Computed values

Within r2SCAN meta-GGA, the thallium cadmium rhodium chloride TlCdRhCl<sub>6</sub> (P312, No. 149) is found to have a V/N of 28.5 Å^3/atom. Sr3Se2Te (P-3m1) was studied in DFT (PBEsol), where its orientationally averaged effective hole mass (harmonic average) equals 0.416 m_e, its G<sub>VRH</sub> equals 26.35 GPa, its Hill Young's modulus E<sub>H</sub> equals 65.27 GPa, its elastic stiffness coefficient c<sub>11</sub> equals 74.37 GPa and its elastic stiffness coefficient c<sub>12</sub> equals 21.25 GPa. SiGe3O8 (P2/m) was studied in r2SCAN+rVV10, where its V/N equals 8.9 Å^3/atom. Within TASK, ordered Hg<sub>0.25</sub>Zn<sub>0.75</sub>Se (P3m1, No. 156) is found to have an orientationally averaged effective hole mass (harmonic average) of 0.419 m_e. the lanthanum aluminum germanide La<sub>2</sub>AlGe (C2, No. 5) was studied in HSE06 hybrid DFT, where its calculated band-gap energy equals 0.00 eV. Within vdW-DF-cx, intermetallic Ta<sub>3</sub>Ru (Immm, No. 71) is found to have a formation energy per atom of -0.23 eV atom⁻¹. intermetallic Ag<sub>2</sub>Pd<sub>3</sub>Sn<sub>2</sub> (R3m, No. 160) was studied in DFT (PBEsol), where its V/N equals 17.9 Å^3/atom. Within r2SCAN meta-GGA, silver aluminate (AgAlO<sub>2</sub>) (P6<sub>3</sub>/mmc, No. 194) ((0001) biaxial strain, ε = -1%) is found to have a cell parameter a of 2.851 Å, a lattice constant c of 12.29 Å, a mass per unit volume of 6.409 g/cc, a mean nearest-neighbour distance of 1.957 Å, a minimum first-shell coordination distance d<sub>min</sub> of O of 1.906 Å and a longest O–X distance (X = first-shell neighbor) of 2.111 Å. When unstrained AgAlO2 (P63/mmc) is measured, a = 2.896, c = 12.219 Å (structure determination). Within DFT-LDA, intermetallic InGa<sub>5</sub>Bi<sub>6</sub> (P3m1, No. 156) (biaxially strained by -3% in the (0001) plane, cell otherwise fixed) is found to have a calculated band-gap energy of 0.00 eV. Within DFT (PBEsol), Cd2AsP3 (C2) is found to have an isotropic aggregate V<sub>S</sub> of 2.309 km s⁻¹ and an elastic Debye temperature θ<sub>D</sub> of 271.8 K. Within DFT (PBEsol), intermetallic TaW (Fd-3m, No. 227) is found to have a calculated band-gap energy of 0.00 eV. Within DD-RSH-CAM, ordered Sc<sub>0.25</sub>In<sub>0.5</sub>Al<sub>0.25</sub>N (Cmmm, No. 65) (-3% [001] uniaxial strain) is found to have a calculated band-gap energy of 2.19 eV.